{"formula": "LuCuAl4Ge2", "sg": "#166", "xc": "r2SCAN", "volume [Å³/atom]": 18.3}
{"formula": "Co3Ga", "sg": "#63", "xc": "PBEsol", "volume [Å³/atom]": 11.0}
{"formula": "Ta3Mn8Cd", "sg": "#156", "xc": "r2SCAN", "remark": "doubtful", "density of states within about 0.4 eV of the Fermi level [states/eV per atom]": 0.896, "spin polarisation near the Fermi level [%]": 23.67, "largest spin moment on one atom [μB]": 2.413}
{"formula": "AgAlSiTe2Se2", "sg": "#1", "xc": "rSCAN", "remark": "doubtful: it includes the strain energy of another functional's geometry", "energy of formation [eV/atom]": -0.44}
{"formula": "TiN", "sg": "#187", "xc": "SevenNet-l3i5 (machine-learned potential)", "shear modulus (Hill average) [GPa]": 153.3, "Young's modulus (Hill average) [GPa]": 384.7, "elastic constant C11 [GPa]": 492.9, "elastic constant C12 [GPa]": 163.1, "elastic constant C13 [GPa]": 35.76, "elastic constant C33 [GPa]": 943.4, "experiment": "TiN (Fm-3m): Young's modulus 350 GPa; TiN (cubic, Fm-3m): shear modulus 192 GPa"}
{"formula": "Ba2Zn7Al", "sg": "#115", "xc": "SevenNet-0 (machine-learned potential)", "volume [Å³/atom]": 22.6}
{"formula": "C4Cl3CoO4Si", "sg": "#146", "case": "-1.5% uniaxial strain along [11-20]", "xc": "r²SCAN+rVV10", "energy relative to the unstrained cell [meV/atom]": 0.076, "uniaxial stress, positive in tension [GPa]": -0.087}
{"formula": "CsMnFeCl6", "sg": "#163", "xc": "HSE06", "remark": "not the ground state", "net moment [μB/atom]": 1.11}
{"formula": "V3Cu", "sg": "Cmmm", "xc": "PBEsol+DMFT", "largest lasting moment of a d shell in the paramagnet [μB]": 0.243, "largest instantaneous moment of a d shell [μB]": 1.919, "mass enhancement of the quasiparticles": 1.276}
{"formula": "Rh8Al5Ga3", "sg": "R3", "xc": "PBEsol", "energy of formation [eV/atom]": -0.82}
{"formula": "stannite Cu2HgGeS4", "sg": "I-42m", "xc": "PET-OMat-S (machine-learned potential)", "volume [Å³/atom]": 20.4, "experiment": "volume 19.84 Å³/atom (diffraction)"}
{"formula": "Ti4FeRh", "sg": "#123", "xc": "OFR2", "energy of formation [eV/atom]": -0.43}